DFT results

We ran DFT-PBEsol on AlGa3Sr [I4mm] and found that its volume per atom is 21 Å³/atom.
When CuAg2SbTe4 [I-42m] (under uniaxial strain of +2% in the [100] direction) is calculated with DFT-PBEsol, the volume per atom is 30 Å³/atom.
When CdHg3Se2Te2 [R3m] is calculated with DFT-r2SCAN, the volume per atom is 32 Å³/atom.
We ran DFT (LDA) on AlGa2PtLa [Imm2] and found that its volume per atom is 19 Å³/atom.
We ran OFR2 on InPdNi2 [P4/mmm] and found that its volume per atom is 14 Å³/atom.
We ran PET-MAD-S 1.6 (machine-learned potential) on In3AlP2N2 [Pmm2] and found that its volume per atom is 19 Å³/atom.
We ran DFT-PBEsol on Mo2Nb [Cmcm] (under 4 GPa) and found that its volume per atom is 16 Å³/atom.
When SrBa2NAs [P4/mmm] is calculated with DFT (LDA), the volume per atom is 28 Å³/atom.
When In2Te [R-3m] (under 6 GPa) is calculated with DFT-HSE06, the volume per atom is 27 Å³/atom.
We ran DFT-r2SCAN on AuZrGe2 [P4/mmm] and found that its volume per atom is 18 Å³/atom.
We ran DFT-HSE06 on Ti2VSi2Ge [Cmmm] and found that its volume per atom is 14 Å³/atom.
We ran GFN1-xTB (tight binding) on TiN [R3m] and found that its volume per atom is 10 Å³/atom. In experiments on TiN (Fm-3m), the volume is 9.51 Å³/atom (diffraction).